Computed values

compound & space group & system & theory & remark & result & measured \\
\hline
YSc2GaN4 & C2/m & - & vdW-DF-cx & - & hole mass (harmonic mean over directions) 0.263 m_e & - \\
carbon (C) & - & isolated sheet, biaxial strain ε_∥ = +1.5% & DFT-LDA & doubtful & work function 4.61 eV & - \\
CSi3 & P-4m2 & - & MACE-MPA-0 (machine-learned potential) & doubtful: it relaxed to a cell whose proportions differ from the given one's by over 8% & volume 14.4 Å³ per atom & - \\
3C-SiC & F-43m & +1.5% uniaxial strain along [110] & PET-MAD-S 1.6+D3(BJ) (machine-learned potential) & - & volume 10.3 Å³ per atom & unstrained SiC (F-43m): volume = 10.35 Å³/atom (diffraction) \\
orthorhombic yttrium chromite & - & biaxially strained by -1.5% in the (001) plane, cell otherwise fixed & DFT (PBE) & not the ground state & net moment 0.60 μB per atom & - \\
Mo3 N4 V1 & P-3m1 & - & r2SCAN meta-GGA & - & energy of formation -0.72 eV per atom & - \\
ilmenite cadmium titanate & - & - & DFT-LDA & - & volume 11.5 Å³ per atom & volume = 11.85 Å³/atom (diffraction) \\
ordered Sc0.25Al0.75N & Cm & biaxial ε_∥ = +1%, (100) plane & GLLB-SC & - & mean electron mass 0.33 electron masses & - \\